r2SCAN+U predicts that Mg<sub>6</sub>CoO<sub>8</sub> (Fm-3m) (remark: without LO-TO splitting) has an ω<sub>max</sub>(Γ) of 590 cm-1. r2SCAN+rVV10 predicts that anti-Th3P4-type Nd<sub>4</sub>Sb<sub>3</sub> (remark: without LO-TO splitting) has an ω<sub>max</sub>(Γ) of 154 cm-1. r²SCAN predicts that Cs<sub>2</sub>LiY(BH<sub>4</sub>)<sub>6</sub> (Fm-3) (remark: without LO-TO splitting) has an ω<sub>max</sub>(Γ) of 2505 cm-1. r²SCAN gives Bi<sub>2</sub>MgO<sub>4</sub> (C2/m) (remark: without LO-TO splitting) an ω<sub>max</sub>(Γ) of 535 cm-1. r²SCAN predicts that SrGeN<sub>2</sub> (C2/c) (remark: without LO-TO splitting) has an ω<sub>max</sub>(Γ) of 779 cm-1. r2SCAN+rVV10 gives ordered Mg<sub>0.25</sub>Cd<sub>0.25</sub>Zn<sub>0.5</sub>Te (I-42m) (remark: without LO-TO splitting) an ω<sub>max</sub>(Γ) of 274 cm-1. r²SCAN predicts that ordered AlSb<sub>0.125</sub>As<sub>0.875</sub> (F-43m) (remark: without LO-TO splitting) has an ω<sub>max</sub>(Γ) of 394 cm-1. r²SCAN gives LiNdP<sub>4</sub>N<sub>8</sub> (Pnma) (remark: without LO-TO splitting) an ω<sub>max</sub>(Γ) of 1225 cm-1. r²SCAN predicts that Co<sub>4</sub>SnSe<sub>8</sub> (F-43m) (remark: without LO-TO splitting) has an ω<sub>max</sub>(Γ) of 293 cm-1. r²SCAN predicts that HoPS (Pnma) (remark: without LO-TO splitting) has an ω<sub>max</sub>(Γ) of 414 cm-1. r²SCAN gives Gd<sub>3</sub>BiO<sub>7</sub> (Cmcm) (remark: without LO-TO splitting) an ω<sub>max</sub>(Γ) of 696 cm-1. r2SCAN+U+rVV10 predicts that MoO<sub>2</sub> (molybdenum dioxide) (R3m) (remark: without LO-TO splitting) has an ω<sub>max</sub>(Γ) of 736 cm-1. When MoO2 (monoclinic, P21/c) is measured, the highest zone-centre phonon is 740 cm⁻¹ (film, Raman spectroscopy). r2SCAN+U predicts that Ce<sub>2</sub>SeF<sub>4</sub> (R-3m) (remark: without LO-TO splitting) has an ω<sub>max</sub>(Γ) of 360 cm-1. r2SCAN+rVV10 gives LaInGeS<sub>4</sub> (P2<sub>1</sub>) (remark: without LO-TO splitting) an ω<sub>max</sub>(Γ) of 404 cm-1. r²SCAN gives CuInSeS (R3m) (remark: without LO-TO splitting) an ω<sub>max</sub>(Γ) of 264 cm-1. r²SCAN gives SnNb2F11 (Ibam) (remark: has imaginary modes; without LO-TO splitting) an ω<sub>max</sub>(Γ) of 621 cm-1.